First-principles data

compound & symmetry & case & method & remark & result & experiment \\
\hline
Li4ScCo3O8 & R-3m & - & PBE+U & - & cell parameter a 5.769 Å; c-axis length 14.46 Å & - \\
YInSi2O7 & C2 & - & SevenNet-l3i5 (machine-learned potential) & - & Voigt–Reuss–Hill shear modulus 57.38 GPa; Hill-averaged Young's modulus 151.2 GPa; isotropic Poisson ratio (VRH) 0.318; polycrystalline longitudinal sound velocity 7.016 km s⁻¹; transverse sound velocity v_t of the polycrystalline aggregate 3.626 km s⁻¹; θ_D from the mean sound velocity 515.8 K & - \\
VMo2C3 & P-6m2 & - & SevenNet-l3i5 (machine-learned potential) & - & formation energy from the elements -0.23 eV per atom & - \\
L12-ordered Fe3Pt & - & - & revPBE & - & formation energy from the elements -0.09 eV per atom & - \\
Ca3BiCl3 & Pm-3m & - & AM05 & - & hole effective mass (harmonic mean over directions) 0.316 mₑ & - \\
YHfC4 & Pmmm & -1% biaxial strain in the (001) plane & DFT (PBEsol) & - & d_max from Y to its first coordination shell 2.910 Å; (001) out-of-plane strain 0.298 % & - \\
RuCoSi4 & R-3m & - & DFT (PBEsol) & - & cell parameter a 3.742 Å; c-axis length 20.33 Å; ρ 5.503 g/cm³; mean nearest-neighbour (NN) spacing 2.309 Å & - \\
Mg2Zn2S3Se & P3m1 & +1.6% biaxial strain in the (0001) plane & DFT (PBEsol) & - & cell parameter a 4.007 Å; c-axis length 12.70 Å; ρ 3.333 g/cm³; mean nearest-neighbour (NN) spacing 2.404 Å; min. S–1NN distance 2.327 Å; d_max from S to its first coordination shell 2.460 Å & - \\
CdTe & - & under uniaxial strain of +1% in the [111] direction, other dimensions fixed & DFT (PBEsol) & doubtful & average ε_∞ 9.670; isotropically averaged refractive index n(λ → ∞) 3.110 & unstrained CdTe (F-43m): electronic permittivity 7.1; unstrained CdTe (zincblende, F-43m): refractive index 2.75 (at 1400 nm, 300 K) \\
HfSi2C3 & P3m1 & - & r2SCAN+rVV10 & - & ρ 6.588 g/cm³; mean nearest-neighbour (NN) spacing 1.869 Å; cell parameter a 2.912 Å; c-axis length 9.289 Å; average distance from the Hf site to its first coordination shell 2.245 Å & - \\
AlBNSb & P-6m2 & - & PBE+D3 & - & formation energy from the elements 0.31 eV per atom & - \\
VWN2 & Imm2 & (010) plane strained biaxially by +2% & DFT (PBEsol) & - & density of electronic states g(E) within roughly 0.2 eV on either side of the Fermi level 0.529 states/eV per atom; average Fermi velocity 3.685 10⁵ m/s; energy relative to the unstrained structure 17.39 meV/atom; ⟨σ_∥⟩ (tension positive) 14.61 GPa & - \\
δ-TiH2 & - & - & DFT (PBE) & without LO-TO splitting & highest Γ-point phonon frequency 1286 cm^-1 & - \\
α-CsSO2F & - & (001) plane strained biaxially by -3% & PBE0@PBE & - & calculated bandgap 6.97 eV & - \\
Cd7HgSe8 & Cm & - & PBEsol+D3 & doubtful: it includes the strain energy of another functional's geometry & formation energy from the elements -0.49 eV per atom & - \\
Ti3SiO8 & C2/m & (001)-plane biaxial strain: +2%, cell clamped out of plane & DFT (PBE) & - & calculated bandgap 1.44 eV & - \\
RbKCa2F6 & Fm-3m & +2% uniaxial strain parallel to [001] & AM05 & - & calculated bandgap 6.43 eV & - \\
Cd4S3Se & Pm & - & DFT (PBEsol) & - & ρ 5.059 g/cm³; mean nearest-neighbour (NN) spacing 2.537 Å; cell parameter a 6.798 Å; unit cell dimension b 4.174 Å; c-axis length 7.229 Å; interaxial angle β in the conventional cell 90.03 degrees & - \\
GeSiO4 & P21 & +1.5% biaxial strain in the (001) plane & PET-OMat-S+D3(BJ) (machine-learned potential) & - & energy relative to the unstrained structure 1.127 meV/atom; ⟨σ_∥⟩ (tension positive) 0.853 GPa & - \\
V3MoO6 & R3 & with the lattice vectors of Nb3MoO6 & DFT (PBEsol) & doubtful & magnetic moment 0.31 μB per atom & - \\
YScH6O6 & P-6 & - & HSE06 hybrid DFT & - & calculated E_g (direct) 5.962 eV & - \\
Lu2ScAlO6 & I4/m & - & r2SCAN meta-GGA & - & calculated E_g (direct) 4.159 eV & - \\
Zn2SeS & P3m1 & - & r2SCAN meta-GGA & - & hole effective mass (harmonic mean over directions) 0.389 mₑ & - \\
InGa2N3 & I-4m2 & (001) plane strained biaxially by -1% & GW (G₀W₀@PBE) & - & calculated bandgap 1.46 eV & - \\
ZrTe2 & P-3m1 & (0001) plane strained biaxially by +0.5% & PBE+D3(BJ) & - & cell volume per atom 28.3 Å3/atom & - \\
Cs3TaO8 & I-42m & (110) plane strained biaxially by +3% & DFT (PBEsol) & - & calculated bandgap 2.95 eV & - \\
FeCoPt2B4 & Pm & (100) plane strained biaxially by +0.8% & DFT (PBE) & doubtful: the average over energy may be far from the value at the Fermi level itself, and can even change the other way & density of electronic states g(E) within roughly 0.2 eV on either side of the Fermi level 0.242 states/eV per atom & - \\
Sr2HfRuO6 & P4/mmm & at 10 GPa & DFT (PBE) & - & cell parameter a 3.972 Å; c-axis length 7.986 Å; ρ 7.260 g/cm³; mean nearest-neighbour (NN) spacing 2.137 Å; min. Sr–1NN distance 2.775 Å; d_max from Sr to its first coordination shell 2.857 Å & - \\
CoAl3 & P4/mmm & - & PET-OMat-S (machine-learned potential) & - & lowest zone-center optical phonon frequency (negative if imaginary) 176.4 cm^-1 & - \\
Ga2NAs & P-4m2 & - & r2SCAN meta-GGA & - & ρ 5.767 g/cm³; mean nearest-neighbour (NN) spacing 2.138 Å; cell parameter a 3.604 Å; c-axis length 5.063 Å; mean N-site bond distance (CN = 4) 2.063 Å & - \\
MoC & P63/mmc & at a pressure of 10 GPa & DFT (PBEsol) & - & cell volume per atom 10.0 Å3/atom & - \\
WMoO6 & P4/mmm & - & DFT (PBEsol) & doubtful & density of electronic states g(E) within roughly 0.2 eV on either side of the Fermi level 0.081 states/eV per atom & - \\